When the (110) surface of KBaHgSb in F-43m (14.4 Å film) is calculated with HSE06 hybrid DFT, the surface energy γ is 0.34 J/m². When orthorhombic LuSeO3Cl in Pnma is calculated with HSE06 hybrid DFT, the length of lattice vector a is 7.362 Å, the b lattice parameter is 6.846 Å, the c-axis lattice parameter is 8.639 Å, the density ρ is 5.146 g/cm^3, the mean nearest-neighbour distance is 1.933 Å and the minimum interatomic distance is 1.663 Å. In the lab, it shows a = 7.146, b = 6.818, c = 8.64 Å (on the paper's own axes). When the orthorhombic Y3Ni2Si2(100) surface in Immm (8.0 Å slab) is calculated with DFT (PBEsol), the electronic DOS in a window of about ±0.2 eV centered on the Fermi energy is 0.944 states/eV per atom. When the (010) surface of Li2PbO3 in C2/c (4.6 Å film) is calculated with DFT-LDA, the calculated smallest direct gap is 1.054 eV. We ran r2SCAN+D3(BJ) on orthorhombic PuBr3 in Cmcm and found that its largest local magnetic moment (spin contribution) is 4.799 Bohr magnetons. When V3Cr3Mn2 in Pmmm is calculated with SCAN+rVV10, the electronic DOS in a window of about ±0.4 eV centered on the Fermi energy is 0.543 states/eV per atom. When B2 SmTl is calculated with DFT (PBEsol), the magnetization M is 2.97 μB/atom. When a magnesium atom occupying an indium lattice site (next to 1 As and 3 Sb) in triclinic In3Ga2AsSb4 in P1 (substitution level 1/9) is calculated with r2SCAN meta-GGA, the length of lattice vector a is 4.407 Å, the b lattice parameter is 6.331 Å, the c-axis lattice parameter is 11.74 Å, the average nearest-neighbor distance at the 4-coordinate dopant site is 2.737 Å and the volumetric strain based on volume per atom is -0.613 %.